Computed values

Compound & Space group & System & Theory & Remark & Result & measured \\
\hline
HfMoC & P3m1 & - & WC & - & density of states within about 0.2 eV of the Fermi level 0.661 states/eV per atom; mean Fermi velocity 2.197 10⁵ m/s & - \\
tetragonal NbMo5Pt2 & P-4m2 & - & DFT (r2SCAN) & - & formation energy -0.17 eV per atom & - \\
chalcopyrite lithium gallium ditelluride & - & - & HSE06@PBE & - & calculated band gap 2.39 eV & band gap 2.31 eV (chalcopyrite) \\
InBr & Cmcm & - & DFT-PBEsol & - & bulk modulus 22 GPa & - \\
NbRh & P4/mmm & - & DFT (r2SCAN) & - & volume 15.6 Å³ per atom & volume 15.38 Å³/atom (diffraction) \\
trigonal BaPb2As2 & P-3m1 & lattice parameters set to BaCd2As2 values & DFT-PBE & - & density of states within about 0.2 eV of the Fermi level 0.227 states/eV per atom & - \\
γ-titanium monoaluminide & P4/mmm & 6 GPa & DFT (LDA) & - & lowest optical phonon at the zone centre (negative if imaginary) 290.8 cm⁻¹ & - \\
zincblende cadmium(II) telluride & - & biaxially strained by +1.5% in the (001) plane & WC & - & electron effective mass 0.05 electron masses & unstrained CdTe (F-43m): electron mass 0.11 m_e (298 K) \\
tetragonal IrCuAl4 & I422 & - & rSCAN & - & density of states within about 0.2 eV of the Fermi level 0.332 states/eV per atom & - \\
rocksalt rubidium hydride & Fm-3m & - & hybrid DFT (HSE06) & - & calculated band gap 3.92 eV & band gap 4.91 eV (powder, optical transmission) \\
B4 magnesium monosulfide & - & - & DFT (LDA) & - & volume 21.9 Å³ per atom & MgS (Fm-3m): volume 17.61 Å³/atom (diffraction) \\
NaCl-type sodium bromide & - & +1% uniaxial deformation along [001] & DFT (r2SCAN) & - & density 3.253 g/cm³; mean distance to the nearest neighbour 2.961 Å; shortest distance from Na to its first shell of neighbours 2.961 Å; longest distance from Na to its first shell of neighbours 2.996 Å; mean transverse strain -0.180 % & unstrained NaBr (NaCl structure, Fm-3m): density 3.2 g/cm³ \\
CsRb3F4 & Pm-3m & - & DFT (LDA) & - & shear modulus (Hill average) 15.03 GPa; Young's modulus (Hill average) 39.66 GPa; highest zone-centre vibration of the computed cell 212.8 cm⁻¹; energy of mixing from CsF and RbF in the Fm-3m structure 14.32 meV/atom; Poisson's ratio (Hill average) 0.320; longitudinal speed of sound in a polycrystal 3.557 km/s & - \\
trigonal AgAl & P-3m1 & - & SCAN & doubtful & density of states within about 0.2 eV of the Fermi level 0.248 states/eV per atom & - \\
PdTe2 & P-3m1 & - & DFT (r2SCAN) & without LO-TO splitting & highest zone-center phonon 179 cm⁻¹ & - \\
hexagonal TaWN2 & P-6m2 & - & DFT-PBEsol & - & resistivity times mean free path, ρλ (in the basal plane) 8.396 10⁻¹⁶ Ω m²; resistivity times mean free path, ρλ (along c) 8.389 10⁻¹⁶ Ω m² & - \\
cubic gold (Au) & Fm-3m & 12 GPa & DFT-PBEsol & - & bulk modulus 241 GPa & Au (Fm-3m) at ambient pressure: bulk modulus 169 GPa (polycrystal, hard-drawn) \\
α-elemental gallium & - & +1% uniaxial deformation along [100] & PET-OMAD-S (machine-learned potential) & - & volume 19.1 Å³ per atom & unstrained Ga (Cmce): volume 19.47 Å³/atom (diffraction) \\
bcc wolfram & - & - & DFT (LDA) & - & density of states within about 0.2 eV of the Fermi level 0.462 states/eV per atom; mean Fermi velocity 8.559 10⁵ m/s; shear modulus (Hill average) 157.4 GPa; Young's modulus (Hill average) 409.2 GPa; elastic constant C11 568.1 GPa; elastic constant C12 227.1 GPa & shear modulus 160 GPa (298 K, annealed), Young's modulus 410 GPa (bcc, 293 K), C11 522.7 GPa (bcc, 298 K), C12 205 GPa (single crystal, 293 K) \\
NbMo3 & P4/mmm & - & PET-MAD-S 1.6 (machine-learned potential) & - & bulk modulus 162 GPa & - \\
sudburyite (palladium monoantimonide) & - & - & DFT-PBEsol & - & lattice constant a 4.088 Å; lattice constant c 5.574 Å; density 9.396 g/cm³; mean distance to the nearest neighbour 2.741 Å; shortest distance from Sb to its first shell of neighbours 2.741 Å; longest distance from Sb to its first shell of neighbours 2.741 Å & a = 4.075, c = 5.591 Å (diffraction), density 9.37 g/cm³ (sudburyite) \\
NiAs-type nickel sulphide & - & - & DFT-PBEsol & - & resistivity from phonons at 300 K (in the basal plane) 52.36 μΩ cm; resistivity from phonons at 300 K (along c) 28.36 μΩ cm; electron-phonon coupling constant λ 0.768; electrons' mean free path at 300 K 3.080 nm & - \\
B19 WIr & - & biaxially strained by +1.5% in the (001) plane & PET-OMat-S (machine-learned potential) & - & energy relative to the unstrained cell 13.33 meV/atom; mean in-plane stress, positive in tension 9.242 GPa & - \\
YSi2 & P6/mmm & - & DFT-PBEsol & - & density of states within about 0.2 eV of the Fermi level 0.602 states/eV per atom & - \\